Calculated properties

Within DFT-LDA, NbTiCa₂O₆ [P4/mmm] is found to have a theoretical E_g of 0.00 eV.

Within r2SCAN meta-GGA, Si₅C₃Ge₂ [I-4m2] (-1.5% (001) biaxial strain) is found to have a unit cell dimension a of 3.310 Å, a lattice constant c of 24.98 Å, a density ρ of 3.905 g/cm3, a mean nearest-neighbour (NN) spacing of 2.014 Å, a minimum first-shell distance around Ge of 2.292 Å and a longest Ge–neighbour distance in the first coordination sphere of 2.297 Å.

Within DFT (PBE), GeSiO₄ [Cmmm] (in the unit cell of SnSiO₄) is found to have a theoretical min. direct gap of 0.804 eV.

Within DFT (PBE), NaPSSe [R3m] is found to have a cell volume per atom of 20.5 Å3/atom.

CoRh [P-6m2] was studied in DFT (PBEsol), where its B_0 equals 244 GPa.

ZnBi₃N [Pm-3m] was studied in DFT (PBE), where its density ρ equals 9.605 g/cm3, its mean nearest-neighbour (NN) spacing equals 2.686 Å, its unit cell dimension a equals 4.961 Å and its average distance from the Bi site to its 2 nearest neighbors equals 2.481 Å.

Rh₃Mn₆Lu₂C₆ [P6/mmm] was studied in DFT (PBE), where its net spin moment equals 0.00 μB per atom.

Ga2B3N3As2 [Cm] (at 2 GPa) was studied in DFT (PBEsol), where its cell volume per atom equals 11.0 Å3/atom.

Within r2SCAN meta-GGA, Nb2CSb [P63/mmc] (on the lattice of Nb2CAs) is found to have a min. optical phonon freq. at Γ (imag. as negative) of 124.1 1/cm.

AlGa₃O₆ [Cm] (biaxially strained by -1.5% in the (001) plane, cell otherwise fixed) was studied in DFT (PBEsol), where its harmonic average of the effective mass of holes over crystal directions equals 2.774 m₀, its E(ε) − E(0) equals 6.314 meV per atom and its half-trace of the in-plane stress tensor (compression negative) equals -6.234 GPa.

NaBaIn2GaP4 [P-42m] (-4.5% uniaxial strain along [001]) was studied in PET-MAD-S 1.6 (machine-learned potential), where its cell volume per atom equals 27.3 Å3/atom.

Within DFT (PBEsol), Ti₂ZrHf₂N₅ [Imm2] (+3% (001) biaxial strain) is found to have a D(E) averaged from about 0.2 eV below to about 0.2 eV above E_F of 0.382 states/eV per atom, an E(ε) − E(0) of 30.25 meV per atom and a half-trace of the in-plane stress tensor (compression negative) of 14.60 GPa.

Within r2SCAN+rVV10, Ti3Mo3Cu7 [R3m] is found to have a D(E) averaged from about 0.4 eV below to about 0.4 eV above E_F of 0.976 states/eV per atom.

PbAl₂BaO₆ [P4/mmm] was studied in DFT (PBE), where its D(E) averaged from about 0.2 eV below to about 0.2 eV above E_F equals 0.542 states/eV per atom.

Within DFT (PBEsol), a 2D sheet of GeTaVS₆ (uniaxially strained in-plane by +1.5%, normal to a shortest lattice vector) is found to have a conduction band minimum below the vacuum level of 5.42 eV.

Within MACE-MPA-0 (machine-learned potential), K₂TeBrF₆ [Fm-3m] (at a pressure of 1 GPa) is found to have a cell volume per atom of 22.1 Å3/atom.

LaB2 [P6/mmm] (+1.5% biaxial strain in the (11-20) plane) was studied in DFT (PBE), where its min. optical phonon freq. at Γ (imag. as negative) equals 267.7 1/cm.

Within DFT (PBEsol), Pb₂SeTe [Cm] is found to have a cell volume per atom of 30.8 Å3/atom.

Within PET-OMat-S (machine-learned potential), WMoSi4 [P2] is found to have a cell volume per atom of 13.6 Å3/atom.

CuPt-ordered GaInSb₂ was studied in DFT (PBE) (remark: doubtful), where its Θ_D (elastic) equals 204.9 K.

Within DFT (PBE), PbRuO3 [Imma] is found to have a density ρ of 9.364 g/cm3, a mean nearest-neighbour (NN) spacing of 2.120 Å, a unit cell dimension a of 5.615 Å, a cell parameter along the b axis of 7.894 Å, a lattice constant c of 5.701 Å and an average distance from the Pb site to its 5 nearest neighbors of 2.548 Å. As measured, it has a = 5.57, b = 7.745, c = 5.662 Å (25 K, synchrotron X-ray and neutron powder diffraction, on the paper's own axes).

Ba₅P₄ [Pnma] (under uniaxial strain of +1.6% in the [001] direction, other dimensions fixed) was studied in DFT (PBEsol), where its harmonic average of the effective mass of holes over crystal directions equals 0.679 m₀, its E(ε) − E(0) equals 1.675 meV per atom and its uniaxial normal stress (compression negative) equals 1.057 GPa.

Within r2SCAN+SOC, LaIrSi3 [I4mm] is found to have a theoretical E_g of 0.00 eV. As measured, it has a band gap of 0 eV (a metal, no gap).

niobium(III) nitride (NbN) [Fm-3m] was studied in DFT (PBE), where its B_0 equals 309 GPa. Measurements on NbN (Fm-3m) find a bulk modulus of 292 GPa (single crystal, from measured single-crystal elastic constants).